Calculated properties

Crystal  Space group  System  Functional  Remark  Result  measured
W2MoCrN4  P-62m, #189  -  BEEF-vdW  -  total magnetic moment per atom 0.1 μB per atom  -
dreyerite (BiVO4)  -  +1.6% equibiaxial strain in (100), other strain components zero  PBEsol  -  calculated lowest direct band-gap energy E_dir 2.626 eV  -
Mg2CdSnSe4  Fmmm, #69  -  r2SCAN  -  calculated band gap 0.0 eV  -
B3P2As  Pmm2  at 8 GPa  SCAN0  -  calculated band gap 2.6 eV  -
HfTiCSi  Pm, #6  +2% biaxial strain parallel to (100)  PET-OMAD-S (machine-learned potential)  -  strain energy 11.00 meV atom⁻¹; average in-plane stress (σxx + σyy)/2 (tensile > 0) 6.048 GPa  -
MgCePt2P2  P-3m1, #164  -  LDA  -  electronic DOS in a window of about ±0.2 eV centered on the Fermi energy 1.337 states/eV per atom  -
Au4InSb3  Cmmm, #65  -1.5% biaxial strain parallel to (010)  LDA  -  electronic DOS in a window of about ±0.2 eV centered on the Fermi energy 0.460 states/eV per atom  -
CdSn3Se4  R-3m, #166  R3m atomic arrangement with 25% mixed pairs  HSE06  doubtful: the gap is so narrow that the bands may be crossed or inverted  calculated band gap 0.1 eV  -
Ba3Nb2SnO9  P-3m1  -1% biaxial strain in the (10-10) plane  r2SCAN  -  lattice constant c 7.052 Å; theoretical density 6.907 g/cc; average nearest-neighbor distance 2.208 Å; shortest bond length from Sn to its first coordination sphere 2.058 Å; distance from tin to the furthest atom in its first coordination sphere 2.073 Å; (10-10) out-of-plane strain 0.805 %  -
Pd4Ag2MgZn  P4/mmm  -  r²SCAN+SOC  -  atomic volume 15 Å^3/atom  -
CoNi5  C2/m  -1% biaxial strain in the (001) plane  PBEsol  -  atomic volume 10 Å^3/atom  -
Ba3Mg2Cu2As4  P-3m1, #164  uniaxial ε_[11-20] = +2%, ε⊥ = 0  PET-OMAD-S (machine-learned potential)  -  strain energy 2.962 meV atom⁻¹; applied uniaxial stress (σ > 0 for tension) 1.846 GPa  -
A15 V3Pd  -  uniaxial [111] strain of +1%  MEAM (force field)  -  atomic volume 14 Å^3/atom  unstrained V3Pd (Pm-3n): volume = 13.96 Å³/atom (diffraction)
ZnSc2SnO6  R3, #146  fixed ZnIn2SnO6 cell  r2SCAN  -  CBM effective mass 0.44 m_e  -
LiLa2TaO6  P21/c  -  MACE-MPA-0 (machine-learned potential)  -  lowest zone-centre optic mode frequency (negative when imaginary) 57.07 cm⁻¹  -
Y5LiIn4  P4/mmm, #123  -  PET-OMat-S (machine-learned potential)  -  elastic stiffness constant C44 41.54 GPa; Poisson's ratio from the Hill-averaged bulk and shear moduli 0.317; vL (polycrystal) 3.690 km/s; aggregate shear-wave velocity VS 1.911 km/s; Debye temperature from elastic constants 214.1 K  -